- SrCaMgAsP in Cmc2_1: GGA-PBEsol electron effective mass m* 0.32 m_e
- Al4N3P in Cm: revTPSS electron effective mass m* 0.26 m_e
- Ta3NbCo4Ge4 (tantalum niobium cobalt germanide) in P-43m, +0.5% uniaxial strain along [110]: HSE calculated energy gap 1.7 eV
- ZrO2 in Pnma: r2SCAN+D3(BJ)-ATM V/N 12 Å³ per atom; vs observed: ZrO2 (P21/c): volume = 11.74 Å³/atom (diffraction)